First-principles data

We ran hybrid DFT (HSE06) on Sr2SnH8 (space group C2/m) (-1% biaxial strain in the (001) plane) and found that its lattice constant a is 9.784 Å, its lattice constant b is 7.460 Å, its lattice constant c is 4.626 Å, its density is 3.143 g/cm³, its mean distance to the nearest neighbour is 2.051 Å and its shortest distance from H to its first shell of neighbours is 1.777 Å.
When CuAg3Hg2Si2S8 (space group No. 1) (at 1 GPa) is calculated with hybrid DFT (HSE06), the lattice constant a is 6.511 Å, the lattice constant b is 6.861 Å, the lattice constant c is 7.667 Å, the density is 5.338 g/cm³, the mean distance to the nearest neighbour is 2.262 Å and the shortest distance from Si to its first shell of neighbours is 2.109 Å.
We ran DFT-PBEsol on anti-CdCl2-type Cs2O ((0001) biaxial strain, ε = +3%) and found that its lattice constant a is 4.249 Å, its density is 4.458 g/cm³, its mean distance to the nearest neighbour is 2.854 Å, its shortest distance from O to its first shell of neighbours is 2.854 Å and its longest distance from O to its first shell of neighbours is 2.854 Å. When unstrained Cs2O (R-3m) is measured, a = 4.256, c = 18.99 Å (X-ray powder diffraction). When unstrained Cs2O (hexagonal, R-3m) is measured, the density is 4.65 g/cm³ (298 K).
We ran DFT-PBEsol on K2PtBr6 (space group No. 128) ((001) biaxial strain, ε = +0.75%) and found that its lattice constant a is 7.102 Å, its lattice constant c is 10.66 Å, its density is 4.651 g/cm³, its mean distance to the nearest neighbour is 2.679 Å, its shortest distance from Br to its first shell of neighbours is 2.473 Å and its longest distance from Br to its first shell of neighbours is 2.475 Å. In experiments on unstrained K2PtBr6 (Fm-3m), the density is 4.66 g/cm³.